First-principles data

r²SCAN+rVV10 predicts that tetragonal La<sub>2</sub>NSb (space group P4/nmm) has an atomic volume of 26.8 Å3/atom.
r²SCAN+rVV10 predicts that triclinic AgBr<sub>8</sub>Li<sub>2</sub>Pu (space group P-1) has an atomic volume of 28.6 Å3/atom.
r²SCAN+rVV10 gives triclinic C<sub>12</sub>H<sub>12</sub>F<sub>3</sub>NO<sub>3</sub>S (space group P1) an atomic volume of 9.3 Å3/atom. Measurements on it find a volume of 10.41 Å³/atom (293 K, diffraction).
r²SCAN predicts that orthorhombic GaK<sub>2</sub>NaO<sub>3</sub> (space group Cmme) has an atomic volume of 15.9 Å3/atom.
r²SCAN+U predicts that tetragonal BaLaNiO<sub>4</sub> (space group I4mm) has an atomic volume of 13.9 Å3/atom.
r²SCAN gives La2Pt2Cu (space group C2/m) an atomic volume of 23.2 Å3/atom.
r²SCAN gives cubic Ba<sub>3</sub>Pt<sub>4</sub>Sn<sub>4</sub> (space group I-43m) an atomic volume of 27.4 Å3/atom.
r²SCAN predicts that OsGa2 (space group Fddd) has an atomic volume of 14.1 Å3/atom.